First-principles data

1. NbSi$_{4}$C$_{5}$ (P3m1), neutral vacancy on the Si sublattice (V$_{Si}$) (site 4 of 4), 70-atom cell, μ$_{i}$ = μ$_{i}$(pure element): r2SCAN meta-GGA defect formation energy 7.6 eV
2. C14 Laves phase Na$_{2}$Ba: r2SCAN meta-GGA lattice constant a 7.405 Å, lattice constant c 11.91 Å; vs experiment: a = 7.393, c = 11.999 Å (diffraction)
3. Pt$_{3}$Se$_{4}$Te$_{2}$ (Cm), 2D slab, N = 2 layers: DFT-LDA (remark: doubtful) ionization energy 4.5 eV
4. TiV$_{2}$Ir (F$\bar{4}$3m), neutral Ti on the vanadium site (Ti$_{V}$) (next to 4 Ti and 4 V), 32-atom cell, μ$_{i}$ = μ$_{i}$(pure element): r2SCAN+D3(BJ) defect formation energy 0.1 eV
5. La5PSb4 (I4/mmm), (100) surface, 9.0 Å film: HSEsol electron affinity 3.5 eV
6. NbPt$_{5}$Pd$_{2}$ (I4/mmm), neutral Pt on the Nb site (Pt$_{Nb}$), 32 atoms per supercell: r2SCAN meta-GGA density of states within about 0.4 eV of the Fermi level 0.944 states/eV per atom
7. RuRhCoAl (P3m1): DFT-LDA density of states within about 0.2 eV of the Fermi level 1.063 states/eV per atom, mean Fermi velocity 2.511 10⁵ m/s, spin polarisation near the Fermi level -20.71 %, largest spin moment on one atom 1.629 μB
8. CrMo$_{2}$CN$_{2}$ (P$\bar{6}$m2), substitutional S on the N site (S$_{N}$), substituted fraction x = 1/8: HISS net spin moment of the cell 10.96 μB, largest spin moment on one atom 2.499 μB